{"formula": "Mg₂Ag", "sg": "I4/mmm", "xc": "GGA-PBEsol", "volume [Å³/atom]": 19.1}
{"formula": "HgPb₂SnS₄", "sg": "P2/m", "xc": "GGA-PBE", "volume [Å³/atom]": 25.3}
{"formula": "RuNi₂Si₆", "sg": "Immm", "xc": "GGA-PBE", "volume [Å³/atom]": 13.9}
{"formula": "ScGaB2N4", "sg": "C2", "xc": "PET-OMat-S (machine-learned potential)", "volume [Å³/atom]": 8.7}
{"formula": "Sc₂AlIn₃N₆", "sg": "Cm", "xc": "r²SCAN", "volume [Å³/atom]": 14.2}
{"formula": "Sc₂AlN₃", "sg": "C2/m", "xc": "MACE-MPA-0 (machine-learned potential)", "volume [Å³/atom]": 10.5}
{"formula": "MgCd₃O₄", "sg": "Pm-3m", "xc": "PBE+D3", "volume [Å³/atom]": 12.8}
{"formula": "AlBNAs", "sg": "P-6m2", "xc": "r2SCAN+rVV10", "volume [Å³/atom]": 15.8}
{"formula": "HfTaTe4", "sg": "P2/m", "xc": "rev-vdW-DF2", "volume [Å³/atom]": 28.1}
{"formula": "InN", "sg": "F-43m", "xc": "PET-MAD-S 1.6 (machine-learned potential)", "volume [Å³/atom]": 15.6, "measured": "InN (P63mc): volume 15.39 Å³/atom (diffraction)"}
{"formula": "SrZrO3", "sg": "Imma", "xc": "GGA-PBE", "remark": "doubtful", "volume [Å³/atom]": 14.1, "measured": "SrZrO3 (Pnma): volume 13.79 Å³/atom (diffraction)"}
{"formula": "HfTiO₄", "sg": "P2₁", "xc": "GGA-PBEsol", "volume [Å³/atom]": 10.4}
{"formula": "hcp Co", "sg": "P6₃/mmc", "xc": "MACE-MPA-0 (machine-learned potential)", "volume [Å³/atom]": 10.9, "measured": "volume 11.07 Å³/atom (diffraction)"}
{"formula": "SnGe", "sg": "F-43m", "xc": "AM05", "volume [Å³/atom]": 28.9}
{"formula": "delafossite PdCoO2", "sg": "R-3m", "xc": "GGA-PBEsol", "volume [Å³/atom]": 10.2}
{"formula": "Co₂AgCu₄", "sg": "C2/m", "xc": "EAM (force field)", "volume [Å³/atom]": 12.7}
{"formula": "Sr₂PbSnO₆", "sg": "C2/m", "xc": "PBE+D3(BJ)", "volume [Å³/atom]": 14.5}
{"formula": "TaAs", "sg": "I4₁md", "xc": "PET-OMat-S+D3(BJ) (machine-learned potential)", "volume [Å³/atom]": 17.1}
{"formula": "MgZn₃I₈", "sg": "P-3m1", "xc": "rev-vdW-DF2", "volume [Å³/atom]": 32.5}
{"formula": "LiCu", "sg": "P4/mmm", "xc": "GGA-PBEsol", "volume [Å³/atom]": 12.3}
{"formula": "W₂MoSi₅Ge", "sg": "C2", "xc": "GGA-PBEsol", "volume [Å³/atom]": 13.5}
{"formula": "GaAlO3", "sg": "R-3", "xc": "PBE+D3", "volume [Å³/atom]": 9.4}
{"formula": "Sr₂H₃NO₆", "sg": "P-62m", "xc": "PBE+D3", "volume [Å³/atom]": 11.3, "measured": "volume 11.20 Å³/atom (293 K, diffraction)"}
{"formula": "Fe4Co", "sg": "C2/m", "xc": "GGA-PBEsol", "remark": "doubtful", "volume [Å³/atom]": 10.0}
{"formula": "La₃NbO₇", "sg": "Cmcm", "xc": "GGA-PBEsol", "volume [Å³/atom]": 14.6, "measured": "volume 15.01 Å³/atom (diffraction)"}
{"formula": "Ge₃ZnO₄", "sg": "Cmmm", "xc": "MACE-MPA-0 (machine-learned potential)", "volume [Å³/atom]": 12.9}
{"formula": "Ca₃MgF₈", "sg": "Pm-3m", "xc": "r²SCAN", "volume [Å³/atom]": 12.6}
{"formula": "KAg₃Se₂", "sg": "C2/m", "xc": "LAK", "volume [Å³/atom]": 25.9, "measured": "volume 23.98 Å³/atom (diffraction)"}
{"formula": "MoNiSi", "sg": "F-43m", "xc": "PET-OMat-S (machine-learned potential)", "volume [Å³/atom]": 14.5}
{"formula": "BaCaPd₄As₄", "sg": "I4/mmm", "xc": "MACE-MPA-0 (machine-learned potential)", "volume [Å³/atom]": 20.7}
{"formula": "Ga2SbP", "sg": "P-4m2", "xc": "PBE+D3", "volume [Å³/atom]": 24.9}
{"formula": "NaAu₂", "sg": "P6₃/mmc", "xc": "PET-MAD-S 1.6 (machine-learned potential)", "volume [Å³/atom]": 20.4, "measured": "NaAu2 (Fd-3m): volume 20.16 Å³/atom (diffraction)"}